DFT results

Q: What does HSE give for ZnBr2 (P-3m1)?
A: The calculated band gap is 4.15 eV.

Q: What does r²SCAN give for Hf<sub>4</sub>ZrTiN<sub>4</sub>O<sub>6</sub> (Cm)?
A: The calculated band gap is 2.54 eV.

Task: estimate the MS-PBEl result for TaPd<sub>3</sub>Si<sub>5</sub> (Imm2) (in the unit cell of TaNi<sub>3</sub>Si<sub>5</sub>).
Answer: calculated band gap 0.00 eV

Q: What does r²SCAN give for BaCa<sub>3</sub>O<sub>4</sub> (Cmmm)?
A: The calculated band gap is 3.22 eV.

Q: What does AM05 give for CuAg<sub>3</sub>Au<sub>3</sub>In<sub>5</sub> (P3m1)?
A: The calculated band gap is 0.00 eV.

Q: What does DFT-LDA give for Hf2CoIn (P4/mmm) (no spin)?
A: The calculated band gap is 0.00 eV.

Q: What does B1WC give for C6H18AlCl3N2 (Pnma) (+2% uniaxial strain along [100], other dimensions held)?
A: The calculated band gap is 7.28 eV.

Q: What does GGA-PBEsol give for Rb<sub>3</sub>OsSe<sub>4</sub> (I4/mmm)?
A: The calculated band gap is 0.00 eV.

Task: estimate the DFT-LDA result for carbon diselenide (P4<sub>2</sub>/mnm) (at 1.5 gigapascals).
Answer: calculated band gap 1.45 eV

When HfTe5 (Cmcm) is measured, the band gap is 0.01 eV (single crystal, 4.2 K, magneto-infrared Landau level spectroscopy).
Task: estimate the M06-SX result for hafnium pentatelluride (Cmcm).
Answer: calculated band gap 0.00 eV

Q: What does HSE give for Ni<sub>5</sub>SnP (P4/mmm)?
A: The calculated band gap is 0.00 eV.

Q: What does GGA-PBEsol give for YAlGaN<sub>3</sub> (Imm2) (in the unit cell of YScGaN<sub>3</sub>)?
A: The calculated band gap is 1.02 eV.

Q: What does GGA-PBEsol give for HfNb<sub>2</sub>P (Cmcm) (+1.5% (001) biaxial strain)?
A: The calculated band gap is 0.00 eV.

In experiments on MgSiN2 (Pna21), the band gap is 5.6 eV (X-ray emission and absorption).
Task: estimate the evGW0@r2SCAN result for magnesium silicon nitride (Cm).
Answer: calculated band gap 4.24 eV

Task: estimate the HSE result for La<sub>4</sub>GePTe<sub>2</sub> (Imma) (Imma-type order, 46% pairs of dissimilar atoms).
Answer: calculated band gap 0.00 eV

Task: estimate the GGA-PBEsol result for WCr2PtC (P4/mmm) (+0.5% biaxial strain in the (001) plane).
Answer: calculated band gap 0.00 eV

Q: What does HSE12s give for TaW<sub>2</sub>Al<sub>5</sub> (P4/mmm)?
A: The calculated band gap is 0.00 eV.

Q: What does HISS give for GaAlSb<sub>2</sub> (P3m1)?
A: The calculated band gap is 1.16 eV.

Task: estimate the GGA-PBEsol result for C<sub>5</sub>H<sub>10</sub>N<sub>2</sub>O<sub>2</sub> (C2/c).
Answer: calculated band gap 5.13 eV

As measured, MgTe (F-43m) at ambient pressure has a band gap of 3.5 eV (quoted in the Experimental column of Table 1).
Q: What does B3PW91 give for magnesium telluride (F-43m) (at 1.5 gigapascals)?
A: The calculated band gap is 3.84 eV.

Q: What does optB88-vdW give for MoPt<sub>2</sub> (Immm) (+1% (010) biaxial strain)?
A: The calculated band gap is 0.00 eV.

Q: What does GW (G₀W₀@PBE) give for silver tetrachloroaurate (C2/m) (uniaxial strain ∥ [001]: +1.5%)?
A: The calculated band gap is 2.58 eV.

Q: What does WC give for Ti<sub>2</sub>SiGe (C2/m) (+0.5% (100) biaxial strain)?
A: The calculated band gap is 0.00 eV.

Q: What does GGA-PBEsol give for Hf<sub>2</sub>MnCo<sub>3</sub> (R-3m)?
A: The calculated band gap is 0.00 eV.